{"compound": "2H-chromium disulfide", "method": "TPSS", "computed largest energy gap near the Fermi level [eV]": 0.512, "computed E_gap (HOMO-LUMO) [eV]": 0.512}
{"compound": "RhSbSe4", "system": "As substitutional on Se (AsSe) (next to 1 Rh and 2 Sb) in a sheet, 1 in 24", "method": "HSE06", "computed largest energy gap near the Fermi level [eV]": 0.566, "maximum local spin moment [μB]": 0.104}
{"compound": "LaLuTa2O8", "space_group": "P2", "system": "Hf substitutional on Ta (HfTa) (site 2 of 2), 1 in 4", "method": "PBE0", "computed largest energy gap near the Fermi level [eV]": 4.334, "computed E_gap (HOMO-LUMO) [eV]": 1.486, "cell spin magnetic moment [μB]": 1, "maximum local spin moment [μB]": 0.399}
{"compound": "BaCuBiTe3", "space_group": "P-1", "system": "Sb substitutional on Bi (SbBi), 1 in 6", "method": "HSE06", "computed largest energy gap near the Fermi level [eV]": 1.150, "computed E_gap (HOMO-LUMO) [eV]": 1.150}
{"compound": "In3GaTe2Se2", "space_group": "R3m", "system": "neutral Te vacancy (VTe) (site 1 of 2), 32-atom cell", "method": "HSE06+D3(BJ)", "computed largest energy gap near the Fermi level [eV]": 0.714, "computed E_gap (HOMO-LUMO) [eV]": 0.714}
{"compound": "YAgSeTe", "space_group": "Cmm2", "system": "neutral Te-on-Se antisite, 32-atom cell", "method": "DD-RSH-CAM+SOC", "computed largest energy gap near the Fermi level [eV]": 1.469, "computed E_gap (HOMO-LUMO) [eV]": 1.469}
{"compound": "In2Ga3P3S3", "space_group": "Pm", "system": "neutral S interstitial, 33-atom cell", "method": "LMBJ", "computed largest energy gap near the Fermi level [eV]": 2.202, "computed E_gap (HOMO-LUMO) [eV]": 2.202}
{"compound": "Cd3Zn4Te7", "space_group": "R3m", "system": "Ga substitutional on Zn (GaZn) (site 4 of 4), 8.33% Ga", "method": "BLYP", "remark": "doubtful: the k-mesh, or the interpolation on it, may be too coarse", "computed largest energy gap near the Fermi level [eV]": 0.293}
{"compound": "double perovskite strontium aluminum tantalate", "space_group": "Fm-3m", "method": "HISS", "computed largest energy gap near the Fermi level [eV]": 6.116, "computed E_gap (HOMO-LUMO) [eV]": 6.116}
{"compound": "Bi2S3O12", "space_group": "C2/c", "system": "H substitutional on O (HO) (site 1 of 6), 1 in 24", "method": "HSE06", "computed largest energy gap near the Fermi level [eV]": 2.675, "computed E_gap (HOMO-LUMO) [eV]": 2.213, "cell spin magnetic moment [μB]": 1, "maximum local spin moment [μB]": 0.249}
{"compound": "Ba2MgUO6", "space_group": "Fm-3m", "system": "Sr substitutional on Ba (SrBa), 1 in 8", "method": "HSE06", "computed largest energy gap near the Fermi level [eV]": 3.945, "computed E_gap (HOMO-LUMO) [eV]": 3.945}
{"compound": "monoclinic AgCNS", "system": "Se substitutional on S (SeS), 1 in 8", "method": "HISS", "remark": "doubtful: the cell isn't fully relaxed", "computed largest energy gap near the Fermi level [eV]": 4.022, "computed E_gap (HOMO-LUMO) [eV]": 4.022, "expt.": "AgCNS (C2/c): band gap = 3.4 eV (powder, nanostructure, diffuse reflectance)"}